When CaTiPt2Sn [I-4m2] is calculated with HISS, the volume per atom is 20 Å3/atom.

We ran rVV10 on ordered GaSe0.5S0.5 [R3m] (+0.5% [1-100] uniaxial strain) and found that its volume per atom is 24 Å3/atom.

When Li9BiSb2 [Immm] is calculated with LDA, the volume per atom is 17 Å3/atom.

We ran r2SCAN on Hf4ZrCu [P4/mmm] and found that its volume per atom is 21 Å3/atom.

We ran PET-OMat-S (machine-learned potential) on ordered In0.5Al0.5N [P3m1] and found that its volume per atom is 13 Å3/atom.

When wurtzite ZnS (-0.8% [11-20] uniaxial strain) is calculated with r2SCAN, the volume per atom is 20 Å3/atom. In experiments on unstrained ZnS (P63mc), the volume is 19.81 Å³/atom (diffraction).

We ran HSE06 on Ti2WAl [Fm-3m] and found that its volume per atom is 16 Å3/atom.

When RuZn3 [Pmmm] is calculated with TM (remark: doubtful: the cell isn't fully relaxed), the volume per atom is 14 Å3/atom. When RuZn3 (I4/mmm) is measured, the volume is 13.80 Å³/atom (293 K, diffraction).

We ran r2SCAN on NaSc2BiO6 [R3] (pressurized to 8 GPa) and found that its volume per atom is 12 Å3/atom.

We ran BEEF-vdW on WFeCoSi [F-43m] and found that its volume per atom is 12 Å3/atom.

We ran PET-OMat-S (machine-learned potential) on ordered Hf0.5Zr0.5NbV2Ge2 [I4mm] and found that its volume per atom is 16 Å3/atom.

We ran r2SCAN on NaTlFe2S4 [Cm] (remark: not the ground state; doubtful) and found that its volume per atom is 21 Å3/atom.

When paraelectric BaAl2O4 (-0.75% [1-100] uniaxial strain) is calculated with rigid-ion Morse (force field), the volume per atom is 15 Å3/atom. As measured, unstrained BaAl2O4 (P6322) has a volume of 14.82 Å³/atom (diffraction).

We ran rVV10 on ordered AuPSe1.5S0.5 [P1] and found that its volume per atom is 24 Å3/atom.

When Y2ZnAl3 [P3m1] is calculated with PET-OMAD-S (machine-learned potential), the volume per atom is 20 Å3/atom.

We ran PET-MAD-S 1.6 (machine-learned potential) on Au2AlBSe4 [I-4] and found that its volume per atom is 21 Å3/atom.